Calculations on delafossite AgInO2 in R-3m (+2.4% uniaxial strain along [1-100]) with DFT-PBEsol yield a volume of 14.8 Å³ per atom. Measurements on unstrained AgInO2 (R-3m) find a volume of 14.63 Å³/atom (diffraction). With PET-OMat-S (machine-learned potential), we obtain for rhombohedral LaGaO3 in R-3c (+1.2% biaxial strain in the (0001) plane) a volume of 12.4 Å³ per atom. In experiments on unstrained LaGaO3 (R-3c), the volume is 11.91 Å³/atom (diffraction). With DFT-r2SCAN, we obtain for AuPd2In3 in P4/mmm a volume of 18.3 Å³ per atom. With DFT-r2SCAN, we obtain for AgAl in P4mm, #99 a volume of 16.5 Å³ per atom. When AgAl (R-3m) is measured, the volume is 17.18 Å³/atom (diffraction). Calculations on ordered Cs0.5Rb0.5CdP in P4mm, #99 (biaxial ε∥ = -1.6%, (001) plane) with PBEsol0+SOC yield a volume of 27.3 Å³ per atom. Calculations on YMo2Al4 in I4/mmm, #139 with DFT (LDA) yield a volume of 16.5 Å³ per atom. With rVV10, we obtain for ZrTi2SSe5 in Cm, #8 a volume of 23.3 Å³ per atom. With r2SCAN+SOC, we obtain for HfGe2 in Fddd a volume of 17.6 Å³ per atom. When HfGe2 (Cmcm) is measured, the volume is 18.03 Å³/atom (diffraction). Calculations on Mg5Ni in P4/mmm, #123 with DFT-PBEsol yield a volume of 19.3 Å³ per atom. With DFT-r2SCAN, we obtain for SrNiSi in P4/nmm, #129 (biaxial ε∥ = +0.5%, (001) plane) a volume of 23.7 Å³ per atom. Calculations on Ti6PdPt in Pm-3 (+1.5% biaxial strain in the (110) plane) with EAM (force field) yield a volume of 17.5 Å³ per atom. With DFT-PBEsol, we obtain for ordered ZnS0.8Te0.2 in Imm2, #44 a volume of 20.7 Å³ per atom. With HSE12, we obtain for La2Ag3AuSi4 in C222, #21 (P = 4.5 GPa) a volume of 18.9 Å³ per atom. With PET-OMAD-S (machine-learned potential), we obtain for Ag4ICl3 in Pm-3m a volume of 22.1 Å³ per atom. Calculations on TaPt2 in Immm, #71 (P = 3 GPa) with HSEsol yield a volume of 15.2 Å³ per atom. When TaPt2 (Cmcm) at ambient pressure is measured, the volume is 15.90 Å³/atom (diffraction). With MS0, we obtain for Zr4Si2CN in P-3m1, #164 a volume of 15.8 Å³ per atom. Calculations on Mg2Cd5STe6 in R3m (+1.2% biaxial strain in the (0001) plane) with PET-MAD-S 1.6 (machine-learned potential) yield a volume of 33.7 Å³ per atom. Calculations on Al4N3P in P-43m, #215 (biaxial ε∥ = +2.25%, (001) plane) with PET-MAD-S 1.6 (machine-learned potential) yield a volume of 12.9 Å³ per atom. Calculations on Bi3ScSe3Te3 in R3m with rVV10 yield a volume of 31.7 Å³ per atom. With N12, we obtain for Hg4Se3S in Amm2 (-4.5% uniaxial strain along [010]) a volume of 29.7 Å³ per atom. Calculations on RbKSb2S4 in C2 (-0.8% biaxial strain in the (001) plane) with PET-OMat-S+D3(BJ) (machine-learned potential) yield a volume of 29.6 Å³ per atom. With LAK, we obtain for WPt2Cu in P4/mmm a volume of 14.9 Å³ per atom. With MS1, we obtain for KH in R3m, #160 a volume of 23.2 Å³ per atom. As measured, KH (Fm-3m) has a volume of 23.15 Å³/atom (diffraction). Calculations on In4Se3S in R3m (-0.5% uniaxial strain along [11-20]) with r2SCAN+D3(BJ) yield a volume of 28.7 Å³ per atom.